First-principles data

Formula, Space group, Case, Theory, Remark, Result, experimental value
O6 Sr2 Ti1 Zr1, #99, -, AM05, -, calculated band gap 1.94 eV, -
Hf1 N4 Ti1 Zr2, #12, uniaxial strain ∥ [001]: +1%, SCAN, -, density of states within about 0.2 eV of the Fermi level 0.365 states/eV per atom, -
La2 O6 Pb1 Sn1, #123, -, vdW-DF-C09, -, volume 15.6 Å³ per atom, -
Li7TaO6, R3, +4.5% uniaxial strain along [0001], AM05, doubtful, hole mass (harmonic mean over directions) 1.354 m_e, -
TaGeC2, P63mc, -, PBE, without LO-TO splitting, top optical phonon 634 cm⁻¹, -
TiMo, Cmmm, at 4 GPa, PBE, -, lattice constant a 3.150 Å; lattice constant b 4.635 Å; lattice constant c 4.274 Å; density 7.654 g/cm³; mean distance to the nearest neighbour 2.655 Å; shortest distance from Ti to its first shell of neighbours 2.655 Å, -
Ba1 O6 Sr1 Ti2, #99, +3% (001) biaxial strain, optB88-vdW, -, calculated smallest direct gap 2.009 eV, "Ba1 O6 Sr1 Ti2 (alloy, Pm-3m): smallest direct gap = 3.96 eV (film, optical transmittance)"
Mg1 O4 Sn3, #99, -, LDA, -, mean electron mass 0.50 electron masses, -
ReSSe, P-3m1, -, LDA, -, volume 17.5 Å³ per atom, -
MoSi2-type AlAu2, #139, -, PBEsol, without LO-TO splitting, top optical phonon 202 cm⁻¹, -
As1 Br1 Mo1, #187, -, LAK, doubtful: it includes the strain energy of another functional's geometry, energy of formation 0.01 eV per atom, -
C1 Hf1, #225, at the lattice parameters of TiC, AM05, -, calculated band gap 0.00 eV, -
AlTaO4, I41md, -, r2SCAN, -, calculated band gap 3.17 eV, -
BaPb, Cmcm, -, PBEsol, doubtful, mean Fermi velocity 3.628 10⁵ m/s, -
anatase-type ZrO2, I41/amd, "+3% uniaxial strain along [001], other dimensions held", r2SCAN, -, "energy relative to the unstrained cell 7.966 meV/atom; uniaxial stress, positive in tension 6.544 GPa", -
VSnSe4, P-3m1, spins alternating (10-10) planes, PBE+D3(BJ), -, density of states within about 0.4 eV of the Fermi level 0.576 states/eV per atom; largest spin moment on one atom 1.140 μB; energy relative to the ferromagnetic start 67.42 meV per V atom, -